compound; space group; system; functional; remark; calculated minimum direct energy gap [eV]; measured
AlSc2N3; I4/mmm; (001) facet, thickness t = 19.6 Å; PBEsol; doubtful: the gap is so narrow that the bands may be crossed or inverted; 0.067; -
MgZnO2; P3m1; (11-20) surface, 6.5 Å film; r2SCAN+rVV10; -; 2.691; MgZnO2 (alloy, P63mc): band gap 4.5 eV (film)